Task: estimate the r2SCAN result for half-Heusler TaFeSb (#216).
Answer: volume 17.2 Å³ per atom

Q: What does r2SCAN give for InTc3O12 (R3c)?
A: The volume is 19.8 Å³ per atom.

Task: estimate the r2SCAN result for ScPd6In (#123).
Answer: volume 15.8 Å³ per atom

Task: estimate the r2SCAN result for Ba2Pa2O7 (Imma).
Answer: volume 17.8 Å³ per atom

Q: What does r2SCAN give for Ti2Pd3Cu4 (C2/m)?
A: The volume is 13.5 Å³ per atom.

In the lab, C12H10Cl2N6O8 (P-1) shows a volume of 11.01 Å³/atom (293 K, diffraction).
Q: What does r²SCAN+rVV10 give for C12H10Cl2N6O8 (#2)?
A: The volume is 10.3 Å³ per atom.

Task: estimate the r²SCAN+rVV10 result for HgNO2 (#14).
Answer: volume 16.1 Å³ per atom

Q: What does r²SCAN+rVV10 give for BiSc4Te3 (#65)?
A: The volume is 25.6 Å³ per atom.